PBE predicts that HfZrTi2O8 (I-4) has a volume of 10.9 Å³ per atom.
PBEsol predicts that In4AlGaP2As4 (P1, No. 1) has a volume of 25.3 Å³ per atom.
SevenNet-0 (machine-learned potential) predicts that Cu3S4 (Fd-3m, No. 227) has a volume of 16.6 Å³ per atom.
MACE-MPA-0 (machine-learned potential) gives Sn2SbBr (R-3m, No. 166) a volume of 32.1 Å³ per atom.
PET-OMat-S (machine-learned potential) gives AlSi2 (R-3m, No. 166) a volume of 17.6 Å³ per atom.
Experiment gives NiTiO3 (R-3) a volume of 10.11 Å³/atom (diffraction). r2SCAN gives ilmenite NiTiO3 (R-3) (remark: not the ground state) a volume of 10.0 Å³ per atom.
SevenNet-l3i5 (machine-learned potential) gives ThCr2Si2-type BaPd2As2 (I4/mmm) a volume of 21.9 Å³ per atom.
PET-OMat-S (machine-learned potential) predicts that Zn5SeTe4 (Imm2, No. 44) has a volume of 28.3 Å³ per atom.
PBE gives Nb3W (Fm-3m, No. 225) a volume of 17.5 Å³ per atom.
PBE predicts that Re2SiGe (P21, No. 4) has a volume of 14.4 Å³ per atom.
PBEsol predicts that Al3InAsSb3 (R3m) has a volume of 28.8 Å³ per atom.
r2SCAN gives Ga3In2AsSb4 (Cm, No. 8) a volume of 29.9 Å³ per atom.
r2SCAN predicts that In3GaSb4 (P-43m) has a volume of 33.6 Å³ per atom.
PET-OMat-S (machine-learned potential) predicts that Ge2Sb2Te5 (Cm, No. 8) has a volume of 32.3 Å³ per atom.
LDA predicts that Ni6CuAgAl8 (Cmmm, No. 65) has a volume of 11.9 Å³ per atom.
LAK gives RbK2AuO (P4/mmm, No. 123) a volume of 30.7 Å³ per atom.
r²SCAN+D3(BJ)-ATM gives B1 MgSe a volume of 20.2 Å³ per atom.
PET-OMat-S+D3(BJ) (machine-learned potential) gives Mg4Zn4Te5Se3 (Pm, No. 6) a volume of 28.1 Å³ per atom.
PBE predicts that Bi3SbPO4Cl (Cm, No. 8) has a volume of 19.2 Å³ per atom.
PET-MAD-S 1.6 (machine-learned potential) gives SrAlGeH (P3m1) a volume of 19.4 Å³ per atom.
r2SCAN gives ZrTaIr2Si2 (Pmn21, No. 31) a volume of 15.3 Å³ per atom.
LDA gives Mg4CdO5 (Immm) a volume of 9.9 Å³ per atom.
PBEsol predicts that Si3Ge2Sn (Cm) has a volume of 23.0 Å³ per atom.
WC gives BaTaO3 (Pm-3m, No. 221) a volume of 13.6 Å³ per atom.
Measurements on PdSe2 (Pbca) find a volume of 21.20 Å³/atom (diffraction). PBE predicts that PdSe2 (Pa-3) has a volume of 20.5 Å³ per atom.
Experimentally, AlAs (F-43m) has a volume of 22.67 Å³/atom (diffraction). PBEsol gives WZ AlAs a volume of 22.9 Å³ per atom.
PBE+D3 predicts that In2Ga4As5N (Cm, No. 8) has a volume of 22.9 Å³ per atom.
PBE+D3(BJ) predicts that Janus SnSSe (P3m1, No. 156) has a volume of 24.0 Å³ per atom.
MACE-MPA-0 (machine-learned potential) gives LaPtIn (P-62m, No. 189) a volume of 24.3 Å³ per atom.
PET-OMat-S (machine-learned potential) predicts that SnC (P3m1, No. 156) has a volume of 16.9 Å³ per atom.
PET-MAD-S 1.6 (machine-learned potential) predicts that InGa2Al3P6 (Cm, No. 8) has a volume of 21.2 Å³ per atom.
SevenNet-0 (machine-learned potential) predicts that Ga3AlO6 (Cm) has a volume of 10.6 Å³ per atom.